First-principles data

- Al4Sr (space group I4/mmm, no. 139), Y_Sr defect, 1 in every 5 substituted: DFT (PBE) a 4.434 Å, lattice constant c 11.17 Å, average distance from the dopant site to its 16 nearest neighbors 3.458 Å, relative variation of the volume per atom -2.088 %
- IrCuO3 (space group R-3c, no. 167): SevenNet-0 (machine-learned potential) bulk modulus B 220 GPa
- rock-salt SnTe (space group Fm-3m, no. 225): DFT (PBE) mean atomic volume 33.4 Å^3/atom; vs lab value: volume 31.45 Å³/atom (diffraction)
- Fe2MgO3, (001)-cut slab, roughly 13 Å in thickness, outermost Fe sites occupied by Mn: PBE+D2 electronic DOS in a window of about ±0.2 eV centered on the Fermi energy 0.762 states/eV per atom, spin polarization near E_F -31.43 %, largest atomic spin magnetic moment 3.800 μ_B
- Zn2HgMgS4 (space group P3m1, no. 156): DFT (PBEsol) θ_D from the mean sound velocity 260.7 K
- wurtzite InN (space group P63mc), (11-20) surface, 7.1 Å film: DFT (PBEsol) electron affinity χ 4.88 eV; vs lab value: InN (P63mc): electron affinity 5.8 eV
- Ta2Zr3C5 (space group R-3m, no. 166), N_C defect (site 3 of 3), 20% N doping: LAK electronic DOS in a window of about ±0.4 eV centered on the Fermi energy 0.251 states/eV per atom
- Sn3La5 (space group P6_3/mcm, no. 193), neutral v_Sn defect, 32-atom host supercell, La-rich regime: r2SCAN meta-GGA defect formation energy 1.05 eV
- Cd3MgSSe3 (space group R3m, no. 160): SevenNet-l3i5 (machine-learned potential) mean atomic volume 28.3 Å^3/atom
- Al6Cu2NiCo (space group P3m1, no. 156), neutral v_Al defect (next to 6 Al, 4 Cu and 1 Ni), 30-atom simulation cell: DFT (PBEsol) avg. 1NN radial relaxation around the defect (+ outward, − inward) -0.035 Å, maximum host-atom displacement 0.118 Å
- Ga5N2P2As (space group R3m): PET-OMAD-S (machine-learned potential) isotropic shear modulus μ (Hill approximation) 48.52 GPa, Young's modulus (Voigt–Reuss–Hill average) 124.6 GPa, elastic stiffness c11 159.0 GPa, elastic stiffness c12 63.38 GPa, elastic stiffness c13 52.93 GPa, elastic stiffness c33 215.0 GPa
- SbSI (space group Pnma), Bi substituting for Sb, 1 in 8: PBE+D3(BJ) a 8.430 Å, length of lattice vector b 4.067 Å, lattice constant c 10.13 Å, average distance from the dopant site to its 3 nearest neighbors 2.739 Å, relative variation of the volume per atom 0.456 %
- SnSi2Ge3 (space group P3m1, no. 156), neutral Li_i defect, 24-atom simulation cell: DFT (PBEsol) maximum host-atom displacement 0.078 Å
- Ga4In2P3As3 (space group P3m1, no. 156): PBE+D3(BJ) calculated highest occupied to lowest unoccupied eigenvalue gap 0.000 eV
- ZrHfSr2O6 (space group I4/m, no. 87): DFT (PBEsol) formation energy -3.39 eV atom⁻¹
- wurtzite AlAs, Ge_Al defect, 1 in every 18 substituted: LAK calculated width of the largest electronic gap close to E_F 1.346 eV, calculated highest occupied to lowest unoccupied eigenvalue gap 0.000 eV; vs lab value: undoped AlAs (F-43m): band gap 2.16 eV